DFT results

1. PdNi3Si4 (space group Pm), -1.5% biaxial strain in the (001) plane: GFN1-xTB (tight binding) (remark: doubtful: it relaxed to a cell whose proportions differ from the given one's by over 8%) volume 14.3 Å³ per atom
2. CuAl2-type Zr$_2$Fe, uniaxial strain ε = +0.5% along [100]: DFT (r2SCAN) volume 18.6 Å³ per atom [experimental value: unstrained Zr2Fe (I4/mcm): volume = 19.01 Å³/atom (diffraction)]
3. orthorhombic FePtPdNi (space group #47), uniaxial strain ε = +2% along [010]: EAM (force field) volume 12.9 Å³ per atom
4. BaCaTi2O6 (space group P4/mmm): AM05 volume 12.0 Å³ per atom
5. B20 CoSi (space group #198): DFT-PBEsol volume 10.6 Å³ per atom
6. L12 AlFe$_3$: EAM (force field) volume 13.4 Å³ per atom
7. B2 CaHg: DFT (r2SCAN) volume 26.6 Å³ per atom
8. hexagonal BaCdMn$_2$O$_6$ (space group #187): DFT-PBE volume 13.1 Å³ per atom
9. monoclinic W$_5$Mo$_2$ (space group #12), -2.4% biaxial strain parallel to (010): DFT-PBE volume 15.6 Å³ per atom
10. NiO (space group Fm-3m), -2% biaxial strain in the (110) plane: MACE-MPA-0 (machine-learned potential) volume 9.3 Å³ per atom [experimental value: unstrained NiO (Fm-3m): volume = 9.08 Å³/atom (diffraction)]
11. In2GaAlO6 (space group P-6m2): PBEsol+D3 volume 11.3 Å³ per atom
12. Ba2MnFeO6 (space group P4/mmm): DFT-PBEsol volume 11.8 Å³ per atom
13. cubic RuCoAl$_2$ (space group #225): DFT-PBEsol volume 12.3 Å³ per atom
14. trigonal Hg$_4$Se$_3$Te (space group #156): DFT (LDA) volume 29.6 Å³ per atom
15. orthorhombic Sn$_7$Si$_3$ (space group #44): PET-OMAD-S (machine-learned potential) volume 23.9 Å³ per atom
16. hexagonal graphite (C), +0.5% biaxial strain parallel to (0001): rev-vdW-DF2 volume 8.8 Å³ per atom [experimental value: unstrained C (P63/mmc): volume = 8.82 Å³/atom (diffraction)]
17. orthorhombic ScBN$_2$ (space group #31): DFT-PBEsol volume 8.6 Å³ per atom
18. Al4GaP4Sb (space group Cm): GFN1-xTB (tight binding) volume 22.2 Å³ per atom
19. monoclinic Mo$_4$S$_3$Se$_3$Te$_2$ (space group #6): PET-MAD-S 1.6+D3(BJ) (machine-learned potential) volume 20.7 Å³ per atom
20. L10 CoPd: DFT (r2SCAN) volume 13.2 Å³ per atom
21. Co2Pt3Si10 (space group I4/mmm), -2.4% biaxial strain in the (001) plane: SevenNet-l3i5 (machine-learned potential) volume 14.4 Å³ per atom
22. fluorite-type SrBr$_2$: DFT-PBEsol volume 32.6 Å³ per atom [experimental value: SrBr2 (P4/n): volume = 32.22 Å³/atom (diffraction)]
23. tetragonal W$_6$RhPt (space group #123): BLYP volume 16.3 Å³ per atom
24. rhombohedral Ir$_6$Pt (space group #166), uniaxial strain ε = +1% along [0001]: DFT-PBE volume 14.7 Å³ per atom